Simulation summary

[PBEsol] BeSiSb₂ (space group I4̄2d, no. 122): theoretical largest eigenvalue gap in the neighborhood of the Fermi level = 0.320 eV, theoretical HOMO-LUMO gap = 0.320 eV
[r2SCAN] MgCd4S3Se2 (space group P1), neutral Se vacancy (next to 3 Cd and 1 Mg), 30-atom cell: theoretical largest eigenvalue gap in the neighborhood of the Fermi level = 2.055 eV, theoretical HOMO-LUMO gap = 2.055 eV
[PBE0-1/3] titanium trisulphide (space group P2₁/m, no. 11): theoretical largest eigenvalue gap in the neighborhood of the Fermi level = 2.346 eV, theoretical HOMO-LUMO gap = 2.346 eV [experiment: band gap 1.07 eV (optical absorption)]
[r2SCAN] Mg₃ZnSn₂O₈ (space group Imm2, no. 44), v_Mg⁰ defect (6-fold site), supercell size: 28 atoms: theoretical largest eigenvalue gap in the neighborhood of the Fermi level = 1.783 eV, theoretical HOMO-LUMO gap = 0.603 eV